compound  space group  system  method  remark  result  experimental value
Cs2In2Br3F3  R3m  biaxial ε_∥ = +3.6%, (0001) plane  PBE0  -  calculated min. direct gap 4.593 eV  -
anti-Ruddlesden-Popper Ba4Sb2O  I4/mmm  -  MACE-MPA-0+D3(BJ) (machine-learned potential)  without LO-TO splitting  maximum zone-center phonon frequency (no LO-TO splitting) 183 cm⁻¹  -
InGa2Al3N6  Cm  -  DFT-PBEsol  -  heat of formation -0.92 eV/atom  -
ScGe2SbTe5  P3m1  biaxial ε_∥ = +2%, (0001) plane  DFT (LDA)  -  strain energy per atom 5.952 meV atom⁻¹; mean in-plane stress σ_∥ (positive = tensile) 1.693 GPa  -
LiBiO3 (lithium bismuthate)  R32  -  DFT-PBEsol  -  heat of formation -1.29 eV/atom  -
LiBaLaTeO6  F-43m  pressure: 8 GPa  DFT-r2SCAN  -  length of lattice vector a 7.843 Å; D_calc 6.976 g/cc; mean nearest-neighbor separation 2.089 Å; shortest Ba nearest-neighbour distance 2.774 Å; longest Ba bond length in the first coordination shell 2.774 Å; volume strain ε_V -5.762 %  -
W2In2PSi  Amm2  -  PBE+D3(BJ)  -  average volume per atom 18.5 Å³/atom  -
SnO (stannous oxide)  -  two-dimensional crystal, in-plane strain: +1.5%, biaxial  DFT-PBE  -  conduction band minimum below the vacuum level 2.46 eV  -
double perovskite Ba2LuNbO6  -  -  PET-OMat-S (machine-learned potential)  -  arithmetic mean of the Voigt and Reuss shear moduli 85.85 GPa; E_VRH 213.7 GPa; C11 273.0 GPa; C12 72.34 GPa; C44 77.36 GPa; Poisson's ratio ν_H in the Hill approximation 0.244  -
RbKDy2S4  C2/m  -2% biaxial strain in the (001) plane  SevenNet-0 (machine-learned potential)  -  strain energy per atom 6.373 meV atom⁻¹; mean in-plane stress σ_∥ (positive = tensile) -1.939 GPa  -
MgCdHg3ZnTe6  P1  -  DFT-r2SCAN  doubtful  calculated bandgap 0.57 eV  -
HfGe2SiO8  Cmmm  +3.6% uniaxial strain along [010]  DFT-PBE  -  hole effective mass (harmonic mean over directions) 1.956 m0  -
ordered Zr0.75Hf0.25O2  P-4m2  biaxial ε_∥ = +2.25%, (001) plane  HSE06@PBE  -  calculated bandgap 5.71 eV  -
Fe7O8  R-3m  [0001] axis strained uniaxially by -3%  PET-OMat-S (machine-learned potential)  doubtful  strain energy per atom 3.959 meV atom⁻¹; applied uniaxial stress (σ > 0 for tension) -4.056 GPa  -
Sc2GaAl3N6  P3m1  -  PW91  doubtful: it includes the strain energy of another functional's geometry  heat of formation -1.24 eV/atom  -
InGaNSb  P3m1  -  DFT-PBEsol  doubtful  mean carrier speed at the Fermi energy 3.924 10⁵ m/s  -
Mn2As (dimanganese arsenide)  P4/nmm  [110] axis strained uniaxially by -1.2%  DFT-PBEsol  -  magnetic moment 1.62 μ_B/atom  -
ordered Ge1.5Si1.5N4  Cc  pressure: 5 GPa  DFT-r2SCAN  -  length of lattice vector a 7.927 Å; cell length b 13.70 Å; unit-cell parameter c 5.733 Å; D_calc 4.418 g/cc; mean nearest-neighbor separation 1.739 Å; shortest Si nearest-neighbour distance 1.703 Å  -
EuMn2CSi  Cmcm  -  PBE+U  -  largest atomic spin magnetic moment 6.600 Bohr magnetons  -
ordered Ga0.5Al0.5Se0.5S0.5  P3m1  -  MACE-MPA-0+D3(BJ) (machine-learned potential)  -  heat of formation -0.72 eV/atom  -
BaTeSe  Fmmm  (010) in-plane biaxial strain of +1%, no out-of-plane cell relaxation  HSE06@PBE  -  calculated bandgap 1.08 eV  -
InNaO  P4/mmm  -  DFT-PBE  -  D_calc 4.858 g/cc; mean nearest-neighbor separation 2.308 Å; length of lattice vector a 3.414 Å; unit-cell parameter c 4.510 Å; avg. NN distance at the Na site (2 neighbors) 2.414 Å  -
Ga3Al4P2As5  Cm  biaxial ε_∥ = -2%, (010) plane  GFN1-xTB (tight binding)  -  strain energy per atom 7.017 meV atom⁻¹; mean in-plane stress σ_∥ (positive = tensile) -2.549 GPa  -
GaAlWO6  P-421m  -  DFT-PBE  -  heat of formation -2.24 eV/atom  -
Ba4Nb2O9  P63/m  biaxial ε_∥ = +2.4%, (0001) plane  DFT-PBEsol  -  average volume per atom 17.8 Å³/atom  -
Cu3PS4 (copper thiophosphate)  Pm  biaxial ε_∥ = -1.6%, (001) plane  DFT-PBEsol  -  average volume per atom 16.7 Å³/atom  unstrained Cu3PS4 (Pmn21): volume 17.52 Å³/atom (diffraction)
ordered Sn0.5Ge0.5S0.25Se0.75  Pm  biaxial ε_∥ = +1.6%, (001) plane  PBE0  doubtful: the k-points may have missed a band edge, or a crossing of bands  calculated bandgap 1.77 eV  -
PtTe  -  two-dimensional crystal  r2SCAN+rVV10  -  density of states N(E) averaged over approximately E_F ± 0.2 eV 0.543 states/eV per atom  -
tetragonal SrSnO3  I4/mcm  at 7.5 GPa  HSE06@PBE  -  calculated bandgap 3.60 eV  SrSnO3 (Pnma) at ambient pressure: band gap 3.9 eV (powder, 295 K, UV-Vis-NIR reflectance)
AlNbO4  P21  -  DFT-PBE  doubtful  hole effective mass (harmonic mean over directions) 2.392 m0  -
ordered Hf0.5Zr0.5As2  Pmn21  biaxial ε_∥ = +1.5%, (100) plane  MACE-MPA-0 (machine-learned potential)  -  strain energy per atom 5.272 meV atom⁻¹; mean in-plane stress σ_∥ (positive = tensile) 2.892 GPa  -
TiNi (nickel titanium)  Pmma  pressure: 9 GPa  PET-OMAD-S (machine-learned potential)  -  average volume per atom 12.3 Å³/atom  TiNi (P21/m) at ambient pressure: volume 13.64 Å³/atom (diffraction)